First-principles data

## CuCaF3 (space group P2/m, no. 10)
HSE06+D3(BJ) results
theoretical bandgap: 3.88 eV

## open-framework Si (Si24)
spline MEAM (force field) results
Debye temperature from elastic constants: 559.4 K
experiment: Si (phase not stated): Debye temperature 645 K (low-temperature value)

## Sc4YLa3O12 (space group Im-3m, no. 229)
DFT-LDA results
harmonic mean of the directional hole effective masses: 0.704 m₀

## LuVO3 (space group Pm-3m)
SevenNet-l3i5 (machine-learned potential) results
volume: 11.5 Å3/atom

## Hf3ZrO8 (space group I-42m), -3% uniaxial strain along [001]
GGA-PBEsol results
elastic strain energy: 11.23 meV per atom
applied uniaxial stress (σ > 0 for tension): -11.09 GPa

## K3Sb2Cl9 (space group P321, no. 150), +3% isotropic strain within the (0001) plane
optB88-vdW results
electron effective mass: 0.95 m₀

## 19H-SiC (space group P3m1), +3% biaxial strain in the (0001) plane
GGA-PBE results
volume: 11.1 Å3/atom
experiment: unstrained SiC (P3m1): volume 10.34 Å³/atom (diffraction)

## Ti2PbCaO6 (space group P4mm, no. 99), +2.4% strain along [110], no Poisson relaxation
DFT-LDA results
elastic strain energy: 6.467 meV per atom
applied uniaxial stress (σ > 0 for tension): 7.280 GPa

## GeSi3C3Sn (space group P3m1, no. 156)
GFN1-xTB (tight binding) results
volume: 14.3 Å3/atom

## Nb2Cd3P4 (space group P-43m), on the lattice of Nb2Cd3As4
r²SCAN results
average distance from each atom to its closest neighbor: 2.594 angstrom
average distance from the P site to its 5 nearest neighbors: 2.616 angstrom

## SiO2 (space group Ima2)
GGA-PBEsol results
formation energy: -2.76 eV atom⁻¹
experiment: SiO2 (cristobalite): formation enthalpy -909.5 kJ/mol (298 K)

## NdLaSe6, sheet, on the lattice of NdLaTe6
GGA-PBEsol results
magnetization M: 0.37 Bohr magnetons per atom

## PtVSe4 (space group C2/m, no. 12), +2.4% isotropic strain within the (100) plane
PBE+D3(BJ) results
magnetization M: 0.22 Bohr magnetons per atom

## Pt3Ge2 (space group Cmcm), +2.4% uniaxial strain along [010]
GGA-PBEsol results
volume: 16.1 Å3/atom
experiment: unstrained Pt3Ge2 (Pnma): volume 15.83 Å³/atom (diffraction)

## LaAsO4 (space group Cmc2_1, no. 36)
GGA-PBE results
remark: doubtful
harmonic mean of the directional hole effective masses: 2.946 m₀

## Zn3CdS4 (space group Amm2, no. 38)
GGA-PBEsol results
harmonic mean of the directional hole effective masses: 0.427 m₀

## NiFe2B3 (space group Cmcm, no. 63), -3% isotropic strain within the (001) plane
GGA-PBE results
near-Fermi-level density of states (DOS, window half-width ≈ 0.4 eV): 0.502 states/eV per atom
spin polarization around the Fermi energy: -10.90 %
maximum local spin moment: 0.501 Bohr magnetons
elastic strain energy: 18.20 meV per atom
average in-plane stress (tensile positive): -12.89 GPa

## Ge2V2Te5 (space group P-3m1, no. 164)
GGA-PBE results
remark: doubtful: it includes the strain energy of another functional's geometry
formation energy: -0.11 eV atom⁻¹

## PdBaS2 (space group Imma, no. 74)
r²SCAN results
crystal density: 5.685 g cm⁻³
average distance from each atom to its closest neighbor: 2.608 angstrom
a-axis lattice constant: 6.978 angstrom
unit-cell parameter b: 12.48 angstrom
c-axis lattice parameter: 4.132 angstrom
average distance from the Ba site to its 4 nearest neighbors: 3.205 angstrom

## Cu2PbZrS4 (space group Pm)
PET-OMat-S (machine-learned potential) results
volume: 20.3 Å3/atom

## wurtzite GaP (space group P6_3mc, no. 186), +0.5% axial strain in the [11-20] direction
GGA-PBE results
volume: 21.1 Å3/atom
experiment: unstrained GaP (F-43m): volume 20.24 Å³/atom (diffraction)

## perovskite MgGeO3 (space group Pnma, no. 62), +0.5% isotropic strain within the (001) plane
GGA-PBEsol results
elastic strain energy: 0.503 meV per atom
average in-plane stress (tensile positive): 2.056 GPa

## Al3GaN4 (space group C2/m, no. 12)
AM05 results
electron effective mass: 0.38 m₀

## WTa3C4 (space group Pm-3m, no. 221)
GGA-PBEsol results
crystal density: 14.96 g cm⁻³
average distance from each atom to its closest neighbor: 2.207 angstrom
a-axis lattice constant: 4.414 angstrom
average distance from the W site to its 6 nearest neighbors: 2.207 angstrom